MACE-MPA-0 (machine-learned potential) gives Ca3Cu2O4Cl2 (I4/mmm) (-1% biaxial strain in the (001) plane) an energy relative to the unstrained cell of 2.302 meV/atom and a mean in-plane stress, positive in tension of -2.482 GPa.

GW (G0W0@PBE) gives cubic K2TaNbO6 (Fm-3m) (P = 7.5 GPa) a calculated smallest direct gap of 3.110 eV.

DFT-PBEsol gives monoclinic PdNi7Ge4Si4 (Pm) (under biaxial strain of +1.5% in the (001) plane) a density of states within about 0.4 eV of the Fermi level of 0.338 states/eV per atom.

MACE-MPA-0+D3(BJ) (machine-learned potential) predicts that hexagonal Mo2S3Te (P-6m2) (under biaxial strain of -2% in the (0001) plane) has an energy relative to the unstrained cell of 13.71 meV/atom and a mean in-plane stress, positive in tension of -6.047 GPa.

r2SCAN+rVV10 gives rhombohedral AgCrS2 (silver chromium disulfide) (R3m) (-2% axial strain in the [0001] direction) a calculated band gap of 1.15 eV.

r2SCAN0 predicts that tetragonal YSc4GaN6 (P4mm) (+2% axial strain in the [001] direction) has a calculated band gap of 1.95 eV.

DFT-PBEsol predicts that rhombohedral CdZn3S3Se (R3m) (under biaxial strain of +3% in the (0001) plane) has a lowest optical phonon at the zone centre (negative if imaginary) of 64.47 cm⁻¹.

DFT-PBE gives monoclinic HfTi3N4 (C2/m) (under biaxial strain of -2% in the (100) plane) a density of states within about 0.2 eV of the Fermi level of 0.409 states/eV per atom, an energy relative to the unstrained cell of 13.27 meV/atom and a mean in-plane stress, positive in tension of -10.64 GPa.

SevenNet-l3i5 (machine-learned potential) gives rhombohedral ScLu2AlO6 (R3) (remark: without LO-TO splitting) a highest zone-center phonon of 627 cm-1.

PET-MAD-S 1.6 (machine-learned potential) gives cubic LuYOsMg (F-43m) a bulk modulus of 84 GPa.

PBE+U gives hexagonal Ba3Fe2TeO9 (P63mc) a magnetic moment of 0.00 μB/atom.

RPBE predicts that AgIn (Cmmm) has a density of states within about 0.2 eV of the Fermi level of 0.279 states/eV per atom and a mean Fermi velocity of 12.21 10⁵ m/s.

DFT (LDA) gives rutile (titanium dioxide) (+3% (110) biaxial strain, out-of-plane dimension fixed) (remark: without LO-TO splitting) a highest zone-center phonon of 756 cm-1. When unstrained TiO2 (rutile, P42/mnm) is measured, the highest zone-centre phonon is 826 cm⁻¹ (Raman).

DFT-PBE gives trigonal GaAlSb2 (P3m1) (remark: doubtful: the gap is so narrow that the bands may be crossed or inverted) a calculated band gap of 0.08 eV.

r2SCAN+rVV10 predicts that a sheet of Bi5SbTe9 has a hole mass (harmonic mean over directions) of 0.952 m_e.

DFT (LDA) predicts that Ru (ruthenium) (under biaxial strain of +2% in the (0001) plane) has a calculated band gap of 0.00 eV. In experiments on unstrained Ru (P63/mmc), the band gap is 0 eV (a metal, no gap).